Computed values

Experimentally, Ti (P63/mmc) has a longitudinal speed of sound of 6170 m/s (293 K) and a transverse speed of sound of 3182 m/s (293 K). Experimentally, Ti (α, A3, P63/mmc) has a Debye temperature of 415 K. Calculations on titanium [Fm-3m, No. 225] with PBE yield a longitudinal speed of sound in a polycrystal of 5.885 km/s, a transverse speed of sound in a polycrystal of 2.857 km/s and an elastic Debye temperature of 369.2 K. Calculations on AlGaHfMoO8 [Cm, No. 8] (-1.2% biaxial strain in the (010) plane) with PET-MAD-S 1.6 (machine-learned potential) yield an energy relative to the unstrained cell of 3.778 meV/atom and a mean in-plane stress, positive in tension of -4.151 GPa. As measured, Nb (Im-3m) at ambient pressure has a volume of 18.07 Å³/atom (diffraction). Calculations on niobium [Im-3m, No. 229] (at 4 GPa) with PBE yield a volume of 17.7 Å³/atom. With PBEsol, we obtain for tantalum ditelluride [P63/mmc, No. 194] a density of states within about 0.2 eV of the Fermi level of 0.931 states/eV per atom. Calculations on Hg3S2Se [P3m1, No. 156] with LDA yield a shear modulus (Hill average) of 10.85 GPa, a Young's modulus (Hill average) of 30.89 GPa, an elastic constant C11 of 85.47 GPa, an elastic constant C33 of 93.55 GPa, an elastic constant C44 of 9.47 GPa and a Poisson's ratio (Hill average) of 0.423. With PBEsol, we obtain for WCrO6 [P4/nmm, No. 129] an energy of formation of -1.80 eV/atom. Calculations on forsterite (Mg2SiO4) [Pnma] (+0.8% uniaxial strain along [100]) with PBEsol yield a mean electron mass of 0.41 m_e. With PET-OMat-S+D3(BJ) (machine-learned potential), we obtain for Al3As2Sb [P3m1, No. 156] a volume of 24.8 Å³/atom. Calculations on Ga2InAl2N5 [R3m, No. 160] with LDA yield a volume of 9.4 Å³/atom. Measurements on unstrained CaLa2S4 (I-43d) find a density of 4.524 g/cm³. With PBEsol, we obtain for calcium lanthanum sulfide [I-42d, No. 122] (+2% biaxial strain in the (001) plane) a lattice constant a of 8.718 Å, a lattice constant c of 8.483 Å, a density of 4.596 g/cm³, a mean distance to the nearest neighbour of 2.876 Å, a shortest distance from La to its first shell of neighbours of 2.868 Å and a longest distance from La to its first shell of neighbours of 3.170 Å. Calculations on GaAl3P2As2 [Pm, No. 6] (+2.4% uniaxial strain along [001]) with GFN1-xTB (tight binding) yield a volume of 22.0 Å³/atom. Calculations on Janus SnSSe with PBE+D3(BJ) (remark: doubtful) yield a volume of 24.0 Å³/atom. With PBE, we obtain for L12 PtNi3 [Pm-3m, No. 221] a volume of 12.2 Å³/atom. With SevenNet-l3i5 (machine-learned potential), we obtain for Zr2Ta3NbN6 [P-6m2, No. 187] a shear modulus (Hill average) of 146.1 GPa, a Young's modulus (Hill average) of 375.7 GPa, an elastic constant C11 of 478.7 GPa, an elastic constant C12 of 192.2 GPa, an elastic constant C13 of 195.2 GPa and an elastic constant C33 of 506.6 GPa. With PBEsol, we obtain for Al2PAs [P-4m2] a transverse speed of sound in a polycrystal of 3.722 km/s and an elastic Debye temperature of 442.6 K. As measured, NiMn (Pm-3m) has a volume of 13.23 Å³/atom (diffraction). With MACE-MPA-0 (machine-learned potential), we obtain for B2 NiMn a volume of 12.6 Å³/atom. With r²SCAN+rVV10, we obtain for trigonal tellurium [P3121, No. 152] a lowest optical phonon at the zone centre (negative if imaginary) of 87.87 cm⁻¹. With PBEsol, we obtain for HgZnS2 [P3m1, No. 156] (-3.6% biaxial strain in the (0001) plane, other dimensions held) a calculated smallest direct gap of 0.437 eV. In experiments on ZrN (Fm-3m), the bulk modulus is 249 GPa (cubic rocksalt). Calculations on B1 zirconium nitride with PW91 yield a bulk modulus of 251 GPa. Calculations on Ga2InN3 [P-3m1, No. 164] (+1% uniaxial strain along [11-20]) with PET-OMat-S+D3(BJ) (machine-learned potential) yield an energy relative to the unstrained cell of 0.995 meV/atom and a uniaxial stress, positive in tension of 2.869 GPa. With PBEsol, we obtain for Ga3AlN2As2 [Cmm2] (+1% biaxial strain in the (001) plane) a lattice constant a of 7.184 Å, a lattice constant b of 7.261 Å, a lattice constant c of 5.013 Å, a density of 5.258 g/cm³, a mean distance to the nearest neighbour of 2.107 Å and a shortest distance from N to its first shell of neighbours of 1.964 Å. With LDA (VWN), we obtain for CuGaO2 [P4mm] a density of states within about 0.2 eV of the Fermi level of 0.344 states/eV per atom and a mean Fermi velocity of 5.304 10⁵ m/s. Calculations on CdZnTe2 [P-4m2, No. 115] with PET-OMat-S (machine-learned potential) yield a shear modulus (Hill average) of 17.00 GPa, a Young's modulus (Hill average) of 44.41 GPa, an elastic constant C11 of 64.01 GPa, an elastic constant C12 of 18.27 GPa, an elastic constant C13 of 31.54 GPa and an elastic constant C33 of 53.41 GPa. Calculations on WMoSeTe3 [P3m1, No. 156] with HSE06@PBE yield a calculated smallest direct gap of 1.274 eV. When unstrained InP (zincblende, F-43m) is measured, the highest zone-centre phonon is 308.2 cm⁻¹ (4.2 K, quoted from earlier work). Calculations on zinc-blende InP [F-43m] (-1% biaxial strain in the (001) plane) with GFN1-xTB (tight binding) (remark: without LO-TO splitting) yield a top optical phonon of 338 cm-1. Calculations on AgAl [R-3m, No. 166] with WC yield a density of states within about 0.2 eV of the Fermi level of 0.350 states/eV per atom, a Drude plasma energy (mean over directions) of 8.088 eV, a Drude plasma energy (in the basal plane) of 8.522 eV, a Drude plasma energy (along c) of 7.141 eV, a resistivity times mean free path, ρλ (mean over directions) of 8.507 10⁻¹⁶ Ω m² and a resistivity times mean free path, ρλ (in the basal plane) of 7.446 10⁻¹⁶ Ω m². In experiments on SbSI (Pnma), the volume is 29.73 Å³/atom (diffraction). With PET-OMAD-S+D3(BJ) (machine-learned potential), we obtain for antimony sulfoiodide [Pnma, No. 62] a volume of 26.3 Å³/atom. With PBEsol, we obtain for ZrWC [Pm] a volume of 13.1 Å³/atom. Calculations on InGaN2 [P-4m2, No. 115] (+3% uniaxial strain along [110]) with PET-OMAD-S (machine-learned potential) yield an energy relative to the unstrained cell of 4.519 meV/atom and a uniaxial stress, positive in tension of 3.717 GPa. Calculations on SnC3O8 [C2, No. 5] with MACE-MPA-0 (machine-learned potential) yield a shear modulus (Hill average) of 53.23 GPa, a Young's modulus (Hill average) of 130.6 GPa, a Poisson's ratio (Hill average) of 0.227, a longitudinal speed of sound in a polycrystal of 6.173 km/s, a transverse speed of sound in a polycrystal of 3.669 km/s and an elastic Debye temperature of 563.4 K. Calculations on aluminum thiophosphate [I222, No. 23] with MACE-MPA-0+D3(BJ) (machine-learned potential) (remark: doubtful: it relaxed to a cell whose proportions differ from the given one's by over 8%; without LO-TO splitting) yield a top optical phonon of 570 cm-1. Calculations on CuRhAs [P-62m, No. 189] with PBEsol yield a density of states within about 0.2 eV of the Fermi level of 0.464 states/eV per atom.